Task: estimate the PBE result for SnSi₃CGe₃ in Amm2, No. 38 (uniaxially strained by -2% along [010]).
Answer: atomic volume 19 Å³/atom

Q: What does PET-MAD-S 1.6 (machine-learned potential) give for W₂MoSi₆ in C222, No. 21?
A: The atomic volume is 13 Å³/atom.

Q: What does PBE give for Sn in P43212?
A: The atomic volume is 32 Å³/atom.
In the lab, Sn (I41/amd) shows a volume of 27.05 Å³/atom (diffraction).

Q: What does LDA give for TaMo2ReS8 in P2/m (at 3 GPa)?
A: The atomic volume is 16 Å³/atom.